First-principles data

| Compound | Space group | Case | Theory | Remark | Result | lab value |
|---|---|---|---|---|---|---|
| ZrGeO<sub>4</sub> | P-4m2 | - | PBE | - | heat of formation -2.28 eV/atom | - |
| Nb<sub>3</sub>Mo<sub>3</sub>CoAg | R3 | - | PBEsol | - | electronic DOS in a window of about ±0.2 eV centered on the Fermi energy 1.144 states/eV per atom; spin polarization near the Fermi level 11.27 %; maximum atom-resolved spin moment 1.062 μ_B | - |
| hcp Pd | - | - | LDA | doubtful | N(E<sub>F</sub>) 2.362 states/eV per atom | - |
| Y<sub>2</sub>O<sub>2</sub>Se | I4/mmm | external pressure of 3 GPa | PBEsol | - | volume per atom 16.6 Å^3/atom | - |
| GaAl2Sb3 | P3m1 | - | SevenNet-0+D3(BJ) (machine-learned potential) | - | volume per atom 29.1 Å^3/atom | - |
| W2MoSi6 | C222 | - | PBEsol | without LO-TO splitting | highest Γ-point phonon frequency 422 1/cm | - |
| TiCd | P4/nmm | - | PBEsol | - | ρλ product along [001] 19.74 10⁻¹⁶ Ω m² | - |
| wurtzite CdTe | P6<sub>3</sub>mc | - | PBE+D4 | without LO-TO splitting | highest Γ-point phonon frequency 146 1/cm | CdTe (F-43m): highest zone-centre phonon = 141 cm⁻¹ (Raman scattering) |
| ZrSi | Fm-3m | on the lattice of ZrAs | rVV10 | - | elastic stiffness coefficient c<sub>44</sub> 24.10 GPa | - |
| Zr<sub>2</sub>N<sub>2</sub>O | I4/mmm | - | PBE | doubtful | average electron effective mass 0.34 mₑ | - |
| SnSi5 | P21/m | +2% biaxial strain in the (001) plane, other dimensions held | LDA | - | E<sub>strain</sub> 10.50 meV atom⁻¹; avg. in-plane stress (+ = tension) 3.750 GPa | - |
| CdMnCl<sub>4</sub> | - | 2D form, uniaxially strained in-plane by +1%, normal to a shortest lattice vector | HSE06 | - | maximum atom-resolved spin moment 4.571 μ_B | - |